crystal; symmetry; method; unit-cell parameter a [angstrom]; b-axis length [angstrom]; unit cell dimension c [angstrom]; lab value
hafnium digermanide; Cmcm, no. 63; DFT (PBEsol); 3.789; 14.74; 3.754; a = 3.815, b = 15.004, c = 3.78 Å (diffraction, on the paper's own axes)